First-principles data

Formula	Symmetry	System	Functional	Remark	Result	expt.
LiInSi2O6	C222	-	DFT-LDA	doubtful: it includes the strain energy of another functional's geometry	formation energy per atom -2.59 eV atom⁻¹	-
MoSi2-type Ti2Pd	I4/mmm	-	DFT (r2SCAN)	-	V/N 16.0 A^3/atom	volume 16.00 Å³/atom (diffraction)
ZrTa2W3 intermetallic	P2/m	-	DFT (PBEsol)	-	formation energy per atom 0.04 eV atom⁻¹	-
TlIn4I4Br	Immm	-	DFT (PBEsol)	doubtful	electron effective mass 0.24 m_e	-
B2CTe	I-42d	-	MACE-MPA-0 (machine-learned potential)	-	softest optical mode frequency at q = 0 (negative if unstable) 172.8 cm-1	-
YPd2AlGa2	P-3m1	-	r²SCAN+SOC	-	V/N 17.7 A^3/atom	-
HgGa2PbBr4 (mercury gallium lead bromide)	C2/m	-	optB88-vdW	-	computed E_gap 1.73 eV	-
Ta8NiSi3	P422	-	DFT (PBEsol)	-	K0 229 GPa	-
TaRh2 intermetallic	Cmcm	-3.6% biaxial strain in the (010) plane	DFT (r2SCAN)	-	d_max from Ta to its first coordination shell 3.128 angstrom; strain component in the direction normal to (010) 4.423 %	-
MgCd2Te3 (magnesium cadmium telluride)	Cmc21	-1.5% uniaxial strain along [001]	DFT (PBEsol)	doubtful	ε(0) 9.9	-
GdGaAl3 intermetallic	I4mm	-	PBEsol+SOC	-	D(E) averaged from about 0.2 eV below to about 0.2 eV above EF 0.614 states/eV per atom; maximum local spin moment 6.692 Bohr magnetons; maximum magnitude of the site-projected orbital moment 0.135 Bohr magnetons	-
V5Ni intermetallic	P2/m	-	r²SCAN+rVV10	-	D(E) averaged from about 0.4 eV below to about 0.4 eV above EF 1.187 states/eV per atom	-